DFT results

formula  space group  case  method  remark  result  lab value
LiAg2Tl  I4/mmm  -  GGA-PBE  -  D(E) averaged from about 0.2 eV below to about 0.2 eV above E_F 0.317 states/eV per atom  -
MnMo  R-3m, #166  -  SevenNet-l3i5 (machine-learned potential)  not the ground state  formation energy 0.24 eV/atom  -
SnZrPb2O6  Fm-3m, #225  under 2.5 GPa pressure  GGA-PBE  -  calculated minimum direct band gap 2.600 eV  -
Mg3H4O5  P-3m1, #164  +2% [1-100] uniaxial strain, lateral dimensions fixed  SevenNet-l3i5+D3(BJ) (machine-learned potential)  -  E(ε) − E(0) 1.812 meV atom⁻¹; uniaxial tensile stress (negative in compression) 3.468 GPa  -
InGaAlN3  P3m1  -  GGA-PBEsol  doubtful  total (electronic + ionic) dielectric constant 11.4  -
BAl3N4  P-43m, #215  -  GGA-PBE  doubtful: it includes the strain energy of another functional's geometry  formation energy -1.12 eV/atom  -
Lu2Ge2O5  P-3m1, #164  under 1.5 GPa pressure  r²SCAN  -  electron effective mass m* 0.39 m_e  -
wurtzite gallium(III) nitride  -  +1% [11-20] uniaxial strain, lateral dimensions fixed  HSE06@PBE  -  calculated band-gap energy 2.83 eV  unstrained GaN (wurtzite, P63mc): band gap 3.42 eV (300 K)
Al5RuW2  P4/mmm, #123  -  revPBE  -  D(E) averaged from about 0.2 eV below to about 0.2 eV above E_F 0.555 states/eV per atom  -
antiperovskite PdCu3N  -  -  GGA-PBEsol  -  ρ_calc 9.238 g cm⁻³; nearest-neighbor distance averaged over all atoms 2.070 Å; lattice parameter along the a axis 3.824 Å; average distance from the Cu site to its 2 nearest neighbors 1.912 Å  -
TiTaNbN3  Imm2  +3.6% biaxial strain in the (010) plane, other dimensions held  r²SCAN  -  D(E) averaged from about 0.2 eV below to about 0.2 eV above E_F 0.324 states/eV per atom; E(ε) − E(0) 52.43 meV atom⁻¹; direction-averaged in-plane stress σ_ip (positive for tension) 21.00 GPa  -
Ge2Si3  C2/m  -  r²SCAN  -  mean atomic volume 21.1 Å^3/atom  -
Bi3Sb  R3m, #160  +1.5% biaxial strain parallel to (0001)  B3LYP  -  calculated band-gap energy 0.00 eV  -
ordered GeS1.5Se0.5  -  two-dimensional structure, lattice parameters set to Sn2S3Se values  HSE  doubtful  ionization potential (IP) 6.93 eV  -
8H-silicon carbide  P6_3mc, #186  -  GGA-PBE  -  calculated band-gap energy 1.78 eV  band gap 2.86 eV (8H, indirect, exciton gap)
Al4ZnMgO8  F-43m, #216  -1% uniaxial strain parallel to [001]  rigid-ion Morse (force field)  -  mean atomic volume 9.3 Å^3/atom  -
HfGe  F-43m, #216  -  GW (G0W0@PBE)  -  calculated band-gap energy 0.43 eV  HfGe (Pnma): band gap 0 eV (metallic, no gap)
LaTeF  P4/nmm  -  GGA-PBEsol  -  bulk modulus B_0 76 GPa  -
ordered In0.75Al0.25Sb  Pm, #6  -  GGA-PBEsol  doubtful: the gap is so narrow that the bands may be crossed or inverted  calculated band-gap energy 0.05 eV  -
PtCrO2  R-3m  on the lattice of PtCoO2  r2SCAN+rVV10  -  spin polarisation near the Fermi level -10.67 %; maximum local spin moment 2.808 Bohr magnetons  -
YBa2Cu3O7  Pmmm  +1% uniaxial strain along [100]  PET-MAD-S 1.6 (machine-learned potential)  -  E(ε) − E(0) 0.783 meV atom⁻¹; uniaxial tensile stress (negative in compression) 1.839 GPa  -
BaSnO3 (barium tin oxide)  I4/m, #87  -  r²SCAN  doubtful  hole eff. mass (directional harmonic avg.) 7.071 m_e  -
NiCo2Fe  P-6m2, #187  -  GGA-PBE  doubtful: it includes the strain energy of another functional's geometry  formation energy 0.06 eV/atom  -
WRe2O9  P4/mmm  -  SCAN  -  D(E) averaged from about 0.4 eV below to about 0.4 eV above E_F 0.153 states/eV per atom  -